DFT results

[HSE] Ba2ZrTiO6 (space group Pmm2), +0.75% uniaxial strain along [001]: calculated E_g = 3.9 eV; vs observed: unstrained Ba2ZrTiO6 (alloy, Pm-3m): band gap = 3.3 eV (diffuse reflectance)
[TPSS] ZrCl3 (space group P-31m): calculated E_g = 0.0 eV
[WC] Hg₃Zn₃SeTe₅ (space group P3m1), +1.5% biaxial strain in the (0001) plane: calculated E_g = 0.2 eV
[PBE0] LiNbO3-type zinc metatitanate: calculated E_g = 5.2 eV; vs observed: ZnTiO3 (R-3): band gap = 3.1 eV